Calculated properties

CdMo3Se4 (P-1) by r2SCAN → atomic volume 21.0 Å³/atom
CaMn4O5 (I-4) by r2SCAN+U, quasi-harmonic to first order → directionally averaged coefficient of linear thermal expansion αL at 300 K from r2SCAN+U 1.8 ppm/K, mean linear thermal expansion coefficient from 300 to 1000 K calculated with r2SCAN+U 3.2 ppm/K, Grüneisen γ (r²SCAN+U, 300 K) 0.23, product of volumetric thermal expansion coefficient and isothermal bulk modulus at 300 K (r2SCAN+U) 0.57 MPa/K
Tl2MgNiAl14F48 (R3m) by r2SCAN → ρ 3.20 g/cm^3, formation energy with respect to competing phases 14 meV/atom, cohesive energy (E_coh) 5.24 eV atom⁻¹
La4Al2O9 (P21/c), (001) surface by r2SCAN → surface energy 1.10 J/m^2
Mg5Cu12Al12 (I-43m) by r2SCAN → transport spin polarisation Pt (negative for minority spin) 0.00 %, lowest intraband plasma frequency over all polarization directions 3.88 eV, free-carrier plasma frequency along the direction where it is highest 3.88 eV, resistivity scaling figure of merit ρ0 × λ 18.5 10⁻¹⁶ Ω m², (ρλ)_min (best transport axis) 18.5 10⁻¹⁶ Ω m², ρ × λ (worst-case axis) 18.5 10⁻¹⁶ Ω m²
Mg2TiTaWN5 (P63mc) by r2SCAN → hyperbolic window width ΔE 0.94 eV, C* 14, lightness in CIE L*a*b* colour space 68, CIELAB red–green component -9, b* 10, lowest of the three principal plasma energies 0.56 eV
L12 Pd3Sn (Pm-3m) by r2SCAN, from the Fermi surface → direction-averaged plasma frequency 2.21 eV
La2ZnSnO6 (P21/c) by HSE06 → formation energy from the elements -2.61 eV atom⁻¹
BeGa2O4 (I-42d), (110) surface by r2SCAN → surface energy 1.64 J/m^2
Cu, (111) surface by r2SCAN → electron work function 4.87 eV; vs measured: work function = 4.89 eV (fcc, single crystal, (111) face)
CoAl(BO3)2 (P2/c), temperature: 300, grain: 20 by r2SCAN → largest principal value of the r2SCAN BTE lattice thermal conductivity tensor at 300 K 46.58 W/m-K, isotopically pure average lattice thermal conductivity at 300 K (r2SCAN, BTE) 43.34 W/m-K, four-phonon scattering fraction for heat-carrying modes at 300 K from the Boltzmann transport equation with r2SCAN 1.9 %, phonon mean free path at which the normalized cumulative κL reaches 0.5 (BTE with r2SCAN, T = 300 K) 74.7 nm, lattice contribution to the thermal conductivity along a at 300 K (Boltzmann transport, r2SCAN functional) 40.37 W/m-K, lattice thermal conductivity along the b axis at 300 K (BTE, r2SCAN) 43.27 W/m-K
YW4C4 (I4/m), (101) surface by r2SCAN → electron work function 3.70 eV
InSbTe (Pnma), temperature: 600, doping: 19 by r2SCAN's bands with HSE06's correction to the gap (with spin-orbit coupling) → computed CBM − VBM energy difference with spin-orbit interaction (negative for overlap) 0.99 eV
Ag5Mn4Ga5CrTe15 (Cm) by r2SCAN → compression modulus 44 GPa
Sc3Rh4Al (P4/nmm) by anisotropic Eliashberg theory in r2SCAN → anisotropic Migdal–Eliashberg critical temperature Tc (r²SCAN, SOC-corrected where applicable) 0.0 K
ScGa2RhO6 (P-3m1), temperature: 300 by Boltzmann equation in PET-MAD, on a structure that the potential relaxed and DFT didn't → relative coherence contribution to the lattice thermal conductivity at 300 K (BTE, machine-learned potential) 1.75 %, Γ_4ph/Γ_total of heat-carrying modes (300 K, BTE, ML potential) 4.3 %, MLIP-BTE mean free path Λ50 at 50% thermal conductivity accumulation at 300 K 69.1 nm, κph(300 K) along a from Boltzmann transport with a machine-learned force field 24.38 W/m-K, lattice thermal conductivity along the b axis at 300 K from the Boltzmann transport equation with a machine-learning potential 24.38 W/m-K, κL,c(300 K) from MLIP + phonon BTE 14.69 W/m-K
Li2Cu4TiWTe8 (I-4m2) by HSE06 → formation energy from the elements -0.38 eV atom⁻¹
AlAs by HSE06 → computed smallest direct gap 2.87 eV; vs measured: smallest direct gap = 3.03 eV (zincblende, 300 K, excitonic gap, photoluminescence)
YNi2 (Fd-3m) by r2SCAN → formation energy from the elements -0.37 eV atom⁻¹
Ba2ZnMoO6 (Fm-3m) by r2SCAN+U → formation energy from the elements -2.57 eV atom⁻¹
KGdS2 (R-3m) by HSE06 → formation energy from the elements -2.05 eV atom⁻¹
Mn2SnS4 (Cmmm) by HSE06 → computed smallest direct gap 1.95 eV, computed electronic band gap Eg with SOC included 1.44 eV
CoScTe (F-43m) by r2SCAN+rVV10 → atomic volume 18.0 Å³/atom
Zr2N2Te (P-3m1) by HSE06 → computed E_gap 0.00 eV
PbV2O6 (C2/m) by r2SCAN+U → formation energy from the elements -2.16 eV atom⁻¹; vs measured: PbV2O6 (Pnma): formation enthalpy = -1842 kJ/mol (room-temperature solution calorimetry)
MnCoAs (F-43m) by r2SCAN → G 66 GPa, E 167 GPa
graftonite Fe3(PO4)2 (P21/c) by r2SCAN+U → atomic volume 11.7 Å³/atom; vs measured: volume = 11.57 Å³/atom (diffraction)
Na4ZnO3 (Cc) by r2SCAN → compression modulus 52 GPa
SrPb4Se5 (I4/mmm), temperature: 600, bands: hse06, carriers: electrons, doping: 19 by AMSET without the carriers' screening of phonons (r2SCAN's bands fitted to HSE06's, with spin-orbit coupling) → μn at 600 K from AMSET 84 cm² V⁻¹ s⁻¹, μe (AMSET, 600 K, second-best axis) 115 cm² V⁻¹ s⁻¹, ratio of POP to total scattering rate for electrons in the pristine crystal at T = 600 K 98 %, Fröhlich scattering rate for electrons in the pristine material at 600 K 117.6 per ps, electron mobility at n = 10¹⁹ cm⁻³ and 600 K (AMSET) 78 cm² V⁻¹ s⁻¹, electron conductivity σn at 600 K (10¹⁹ electrons/cm³, AMSET) 126 S/cm
KBa3Sn5SbO16 (P21/m) by HSE06 → computed E_gap 3.92 eV
Hf2Zr2AsN4Br2 (R-3m), (0001) surface by r2SCAN+D4 → surface energy 0.10 J/m^2
CdSnIrO6 (P312), temperature: 300 by r2SCAN (remark: without scattering by spins) → largest principal value of the r2SCAN BTE lattice thermal conductivity tensor at 300 K 7.45 W/m-K, isotopically pure average lattice thermal conductivity at 300 K (r2SCAN, BTE) 6.46 W/m-K, lattice contribution to the thermal conductivity along a at 300 K (Boltzmann transport, r2SCAN functional) 7.45 W/m-K, lattice thermal conductivity along the b axis at 300 K (BTE, r2SCAN) 7.45 W/m-K, c-axis lattice thermal conductivity at 300 K from the Boltzmann transport equation with r2SCAN 4.25 W/m-K